DFT results

Q: What does HSEsol give for Al1 I1 Rb2 S2 (Cmmm, no. 65)?
A: The theoretical band gap is 4.14 eV.

Task: estimate the DFT (r2SCAN) result for Ir2 Li1 O6 (C2/c, no. 15).
Answer: largest atomic moment 0.27 μB, magnetisation 0.10 T, size of the spin polarisation at Fermi level 5 % and lead of parallel spins over the best other order 15 meV per magnetic atom

Q: What does r²SCAN+rVV10 give for F4 Mn1 Tl1 (C2/c, no. 15)?
A: The density is 6.32 g/cm³, the energy above competing phases is -29 meV/atom and the cohesive energy is 4.19 eV/atom.

Task: estimate the r²SCAN+rVV10 result for Br1 Cl14 P3 (I4/m, no. 87).
Answer: volume 25.2 Å³/atom

Task: estimate the DFT (r2SCAN) result for Ba1 H1 In1 Pb1 (P3m1, no. 156).
Answer: bulk modulus 34 GPa

Task: estimate the hybrid DFT (HSE06) result for Ba1 O6 Sn1 W1 (P6322, no. 182).
Answer: theoretical band gap 3.88 eV

Task: estimate the DFT (r2SCAN) result for Ga3 Hf3 Ti2 (P63/mcm, no. 193).
Answer: theoretical band gap 0.00 eV

Task: estimate the r²SCAN+rVV10 result for Br4 Cl2 Rb2 V1 (I4/mmm, no. 139).
Answer: formation energy -1.63 eV/atom

Measurements on Cd1 Cs1 Pr1 Te3 (Cmcm) find a volume of 38.59 Å³/atom (293 K, diffraction).
Q: What does DFT (r2SCAN) give for Cd1 Cs1 Pr1 Te3 (Cmcm, no. 63)?
A: The volume is 40.3 Å³/atom.

Q: What does r²SCAN+D3 give for Cl4 Gd1 La3 O4 (P4mm, no. 99)?
A: The theoretical least direct gap is 4.50 eV.

Q: What does hybrid DFT (HSE06) give for Au1 La1 O2 (Pbcm, no. 57)?
A: The theoretical least direct gap is 0.97 eV.

Task: estimate the hybrid DFT (HSE06) result for RaBaPbTeO6 (P21/m).
Answer: volume 16.5 Å³/atom

In the lab, Fe1 K2 O4 (Pnma) shows a formation enthalpy of -1027 kJ/mol, or -1.521 eV/atom.
Q: What does DFT (r2SCAN) give for Fe1 K2 O4 (P-3m1, no. 164)?
A: The formation energy is -1.53 eV/atom.

Task: estimate the DFT (r2SCAN) result for La1 O4 V1 (P3121, no. 152).
Answer: theoretical least direct gap 3.86 eV

Task: estimate the DFT (r2SCAN) result for MgVReO7 (P21).
Answer: density 3.63 g/cm³, energy above competing phases 112 meV/atom and cohesive energy 5.60 eV/atom

Q: What does DFT (PBE) give for B2 Li2 Os3 (Pbam, no. 55)?
A: The magnetic moment is 0.00 μB/atom.

Task: estimate the DFT (r2SCAN) result for B2 Eu1 F2 O3 (Pnma, no. 62).
Answer: density 5.52 g/cm³, energy above competing phases 53 meV/atom and cohesive energy 6.19 eV/atom

As measured, Na2S3 (phase not stated) has a formation enthalpy of -103.4 kcal/mol (298 K).
Task: estimate the r²SCAN+rVV10 result for Na2S3 (Cmcm).
Answer: formation energy -0.76 eV/atom

Task: estimate the r²SCAN+rVV10 result for Br1 Cd1 Cl1 (P63mc, no. 186).
Answer: density 4.72 g/cm³, energy above competing phases 6 meV/atom and cohesive energy 2.61 eV/atom

Q: What does DFT (r2SCAN) give for W2CoNiSi2 (P21/m)?
A: The volume is 12.0 Å³/atom.

Task: estimate the DFT (r2SCAN) result for Pb(OH)3 (P1).
Answer: density 5.95 g/cm³, energy above competing phases 9 meV/atom and cohesive energy 3.68 eV/atom

Q: What does DFT (r2SCAN) give for As2 Cd1 Sr2 (Cmc21, no. 36)?
A: The formation energy is -1.15 eV/atom.

Task: estimate the DFT (r2SCAN) result for CrV2O4 (I41md).
Answer: formation energy -2.42 eV/atom

Q: What does r²SCAN+rVV10 give for Cr1 Nb2 O8 Ti1 (Imm2, no. 44)?
A: The formation energy is -2.93 eV/atom.

As measured, Ce1 Rh3 (Pm-3m) has a volume of 16.28 Å³/atom (diffraction).
Task: estimate the DFT (r2SCAN) result for Ce1 Rh3 (Pm-3m, no. 221).
Answer: volume 16.4 Å³/atom

Q: What does DFT (r2SCAN) give for EuCd2 (Imma)?
A: The shear modulus is 13.7 GPa and the Young's modulus is 37 GPa.

Task: estimate the DFT (PBE) result for CaW7Ir2 (P4/mmm).
Answer: density 16.59 g/cm³, energy above competing phases 114 meV/atom, cohesive energy 7.56 eV/atom and states at Fermi level 0.48 per eV per atom

Task: estimate the r²SCAN, static, by perturbation theory result for Co1 I3 O9 (P63, no. 173).
Answer: powder's static d 13.82 pm/V and largest static d for like polarisations 16.62 pm/V

Task: estimate the a fit to the RPA's screening (on r²SCAN's bands) result for In1 K1 S2 (R-3m, no. 166).
Answer: inverse range of the screening 1.25 Å⁻¹

Task: estimate the hybrid DFT (HSE06) result for CaCo2O4 (Pm).
Answer: theoretical least direct gap 4.09 eV

Q: What does hybrid DFT (HSE06) give for Na3PO4 (Fm-3m)?
A: The theoretical least direct gap is 3.48 eV.

Q: What does DFT (PBE) give for Ag1 As1 Fe2 O6 (Fdd2, no. 43)?
A: The density is 3.95 g/cm³, the energy above competing phases is 16 meV/atom and the cohesive energy is 4.47 eV/atom.